Computed values

When IrAl5 in Pmmm is calculated with DFT-PBEsol, the density of states within about 0.2 eV of the Fermi level is 0.374 states/eV per atom, the Drude plasma energy (mean over directions) is 7.458 eV and the resistivity times mean free path, ρλ (mean over directions) is 8.680 10⁻¹⁶ Ω m².
When rhombohedral TaHfCN in R3m is calculated with r2SCAN-L, the volume is 11.5 Å³ per atom.
We ran MACE-MPA-0 (machine-learned potential) on tetragonal TiTaIn$_{2}$ in P4/mmm and found that its shear modulus (Hill average) is 53.06 GPa, its Young's modulus (Hill average) is 139.7 GPa, its elastic constant C11 is 229.1 GPa, its elastic constant C12 is 70.93 GPa, its elastic constant C13 is 91.74 GPa and its elastic constant C33 is 178.0 GPa.
We ran PET-OMAD-S (machine-learned potential) on orthorhombic Ti$_{3}$Al in Pmmn and found that its formation energy is -0.27 eV per atom. In experiments on Ti3Al (P63/mmc), the formation enthalpy is -100 kJ/mol.
We ran DFT-r2SCAN on tetragonal YZr$_{2}$Ni in P4mm and found that its resistivity times mean free path, ρλ (in the basal plane) is 13.29 10⁻¹⁶ Ω m² and its resistivity times mean free path, ρλ (along c) is 26.31 10⁻¹⁶ Ω m².
We ran HSE12 on Cu3Au-type Ni$_{3}$In (+2.4% uniaxial strain parallel to [001]) and found that its volume is 13.0 Å³ per atom.
When rhombohedral ordered In$_{0.2}$Ga$_{0.8}$P$_{0.4}$As$_{0.6}$ in R3m is calculated with DFT (LDA), the hole mass (harmonic mean over directions) is 0.070 m_e.
When hexagonal SrPdSb in P$\bar{6}$m2 (uniaxial ε_[1$\bar{1}$00] = +3%, ε$_{⊥}$ = 0) is calculated with DFT-r2SCAN, the mean distance to the nearest neighbour is 2.934 Å, the shortest distance from Sb to its first shell of neighbours is 2.669 Å and the longest distance from Sb to its first shell of neighbours is 2.686 Å.
We ran DFT-r2SCAN on MgIn2SeS2Te in P1 (on the lattice of MgGa2SeS2Te) (remark: without LO-TO splitting) and found that its highest zone-center phonon is 377 cm⁻¹.
We ran DFT-PBEsol on trigonal TiNb$_{2}$RuN$_{4}$ in P$\bar{3}$m1 and found that its volume is 10.1 Å³ per atom.
When delafossite LaCuO2 in R-3m is calculated with PBEsol+U (remark: without LO-TO splitting), the highest zone-center phonon is 638 cm⁻¹. As measured, LaCuO2 (R-3m) has a highest zone-centre phonon of 652 cm⁻¹ (3-layer polytype, powder, Raman).
We ran DFT-HSE06 on hexagonal ScTiN in P$\bar{6}$m2 and found that its bulk modulus is 140 GPa.